MgWMoN4 (space group P2/m), temperature: 300, mass of: W, mass: 96.0; Boltzmann equation in r2SCAN, with W's mass set to 96; directionally averaged κL at 300 K from the r2SCAN phonon BTE with one element's mass altered: 74.75 W/(m·K); lattice thermal conductivity along the most conductive direction at 300 K (BTE, r2SCAN, atomic mass of one element changed): 97.35 W/(m·K); lowest directional κL at 300 K (r2SCAN, phonon BTE, mass of one element altered): 37.64 W/(m·K); κL,max/κL,min at 300 K (r²SCAN, BTE, mass of one element modified): 2.59; r2SCAN BTE isotope-pure κph at T = 300 K, averaged over directions, with one element assigned a different mass: 87.39 W/(m·K); mean relative phonon linewidth at 300 K (BTE, r2SCAN, one element's mass changed): 0.37 %
Hf2Nb9Tc (space group P4/mmm), (001) surface; r2SCAN; surface energy γ: 1.85 J m⁻²
CClF3 (space group R3m), (31-42) surface; r2SCAN+rVV10; surface energy γ: 0.08 J m⁻²
cubic TiP₂O₇ (space group Pa3̄); r2SCAN; average volume per atom: 13.5 A^3/atom
CoNi3 (space group P63/mmc); OFR2; maximum on-site magnetic moment: 1.87 μB; μ0M: 1.06 T; modulus of the electron spin polarization P(EF): 80 %; energy of the lowest non-ferromagnetic order relative to the ferromagnetic state: 51 meV per magnetic atom [observed: Co0.25Ni0.75 (alloy, Fm-3m): saturation moment per atom 0.89 μB; CoNi3 (alloy, Fm-3m): ordered moment 1.9 μB (for Co, neutron diffuse scattering)]
As2Te (space group P-3m1); optB86b-vdW; average volume per atom: 24.9 A^3/atom
hexagonal SiO₂ (space group P6̄2c); r2SCAN; average volume per atom: 18.8 A^3/atom [observed: SiO2 (P3121): volume 12.58 Å³/atom (diffraction)]
CaTmS2 (space group Fd-3m), (100) surface; r2SCAN; workfunction: 1.88 eV
tetragonal Pb₂TiO₄ (space group P4₂/mbc); r2SCAN with independent particles and HSE06's gap, at 589 nm; birefringence at 589 nm (if below the direct band gap): 0.036; sub-direct-gap refractive index n(589 nm): 2.52
NaCl-type ThP; r2SCAN; density: 8.64 g/cm^3; decomposition energy (negative if stable): -310 meV per atom; E_coh: 6.40 eV per atom; D(EF): 0.60 per eV per atom [observed: density 8.81 g/cm³ (NaCl type, 298 K, P-deficient), cohesive energy 1270 kJ/mol, or 6.581 eV per atom (heats of formation)]
inverse perovskite LiSrH3 (space group Pm-3m); r2SCAN+rVV10; average volume per atom: 10.8 A^3/atom
monoclinic Dy₆MgSc₂HfS₁₄ (space group P2/m); r2SCAN+rVV10, from the Fermi surface; average plasma frequency: 1.82 eV